compound  space group  system  functional  remark  result  measured
monoclinic Nb3LaO9  P21/m  -  r²SCAN  has imaginary modes  largest imaginary phonon frequency -222 1/cm; largest phonon frequency in the Brillouin zone 941 1/cm  -
monoclinic SrRh2Se4O12  P2/m  -  r2SCAN with spin–orbit coupling  -  number density of carriers of each sign without doping at 900 K 1.9e+16 cm⁻³  -
rhombohedral NdKS2  R-3m  300 K  r2SCAN+rVV10  -  frequency at 50% cumulative lattice thermal conductivity for 100 nm grains 77 1/cm; frequency at 90% cumulative lattice thermal conductivity for 100 nm grains 137 1/cm  -
monoclinic CuSrP2O7  P21/c  -  r2SCAN and HSE06  -  static relative permittivity 7.2  -
orthorhombic HgSO4 (mercuric sulfate)  Pmn21  negative charge carriers (e⁻)  HSE06 with spin–orbit coupling  -  absolute Seebeck coefficient S(T = 600 K) at doping level N = 1e+18 cm⁻³ -465 μV K⁻¹; absolute Seebeck coefficient S(T = 600 K) at doping level N = 1e+19 cm⁻³ -271 μV K⁻¹; absolute Seebeck coefficient S(T = 600 K) at doping level N = 1e+20 cm⁻³ -105 μV K⁻¹  -
tetragonal CaSr4S5  I4/mmm  -  r2SCAN+rVV10 and r2SCAN  -  frequency of the most intense IR-active phonon 205 1/cm; highest infrared intensity among the vibrational modes 1419 km/mol; summed IR intensity ΣI_IR 3670 km/mol; wavenumber of the highest-lying longitudinal polar phonon 322 1/cm  -
α-aluminum oxide  -  negative charge carriers (e⁻)  PBEsol on HSE06 bands  -  carrier drift mobility in the a direction at 300 K 390 cm²/Vs; carrier drift mobility in the c direction at 300 K 340 cm²/Vs  -
monoclinic Sn(SO4)2·2H2O  P21/c  -  r2SCAN+rVV10  -  largest phonon frequency in the Brillouin zone 3105 1/cm; ωLO,max at Γ 3104 1/cm; phonon band center 768 1/cm; Debye temperature from the first moment of the phonon density of states 1474 K; largest phonon band gap 1276 1/cm; zero-point energy (ZPE) 142.9 meV/atom  -
rhombohedral Ti7Ba2O16  R-3  -  r²SCAN  has imaginary modes; without LO-TO splitting  highest optical phonon frequency at Γ 763 1/cm  -
tetragonal BaCo2V2O8 (barium cobalt vanadate)  I41/acd  600 K  r2SCAN+U  -  κL along a 1.4 W/m·K; b-axis lattice thermal conductivity 1.4 W/m·K; κL,c 2.2 W/m·K  -
tetragonal MnZrAs2O8  I-4m2  600 K  r2SCAN+U  -  frequency at 50% cumulative lattice thermal conductivity for 100 nm grains 90 1/cm; frequency at 90% cumulative lattice thermal conductivity for 100 nm grains 265 1/cm  -
tetragonal Ca2Sr2As2O  I4/mmm  -  HSE06 with spin–orbit coupling  -  undoped Seebeck coefficient at 900 K -388 μV K⁻¹  -
AgB2O4  I-42d  -  r2SCAN and HSE06  -  ε∞ 4.04; ionic permittivity 3.22; refraction index 2.01; birefringence 0.070; sub-bandgap reflectance 0.113; electronic polarisability 8.28 Å³ per formula unit  -
trigonal VSrAsO6  P-31c  -  r²SCAN  -  cell volume per atom 12.7 Å³/atom  -
BaSe3  P-421m  -  r2SCAN with spin–orbit coupling  The undoped crystal's own electrons and holes change the coefficient by 10 μV/K or more up to 10¹⁸ per cm³ at 900 K, and the second set's often at heavier doping and lower temperature too. Those values hang on the gap, and on giving electrons and holes the same relaxation time. r2SCAN usually makes a gap too narrow. HSE06 gives these bands a gap of 1.85 eV  number density of carriers of each sign without doping at 900 K 9.1e+16 cm⁻³  -
rhombohedral perovskite cesium germanium trichloride  -  -  r2SCAN+rVV10  without LO-TO splitting  highest optical phonon frequency at Γ 228 1/cm  highest zone-centre phonon 237 cm⁻¹ (powder, unpolarised Raman)